First-principles data

Compound & Space group & System & Theory & Remark & Result & measured \\
\hline
Al$_2$YLaO$_6$ & R32, no. 155 & - & PBE & - & orientationally averaged electronic relative permittivity ε$_r$,∞ 4.462; long-wavelength index of refraction (isotropic average) 2.112; birefringence Δn (n$_e$ − n$_o$) -0.037 & - \\
GeSb$_2$SeTe$_3$ & R3m, no. 160 & - & rev-vdW-DF2 & doubtful: the gap is so narrow that the bands may be inverted & m$_h$* (harmonic average over directions) 0.253 m₀ & - \\
(0001) ZnIr$_2$Si$_2$ surface & P-3m1, no. 164 & 11.0 Å film & PBE & - & WF 5.06 eV & - \\
ordered Cd$_{0.8}$Zn$_{0.2}$S & Cm, no. 8 & - & PW91 & - & average electron effective mass 0.13 m₀ & - \\
ordered Hf$_{0.5}$Zr$_{0.5}$GeO$_4$ & I-4, no. 82 & neutral H interstitial ($\mathrm{H_{i}}$), 24-atom cell & PBE & - & max. displacement of host atoms 0.270 Å & - \\
HgKAs & P6$_3$/mmc, no. 194 & neutral missing As atom ($\mathrm{V_{As}}$), 24-atom cell, from the pure elements & PBEsol & - & formation enthalpy 1.42 eV & - \\
HfZr5N6 & C2/m & F substituting for N (next to 2 Hf and 4 Zr), 16.7% F & PBEsol & - & a-axis length 16.69 Å; b-axis length 3.228 Å; unit cell dimension c 5.682 Å; ⟨d⟩ from the doped site to its 6 NNs 2.441 Å; volume change per atom 2.877 % & - \\
MgCl2 & P42/mnm & under -1% of biaxial strain in the (001) plane & r2SCAN & - & calculated largest E$_g$ near the Fermi energy 5.423 eV; calculated energy gap between occupied and unoccupied states 5.423 eV & unstrained MgCl2 (R-3m): band gap = 7.5 eV (estimated from Cl K X-ray emission and absorption spectra) \\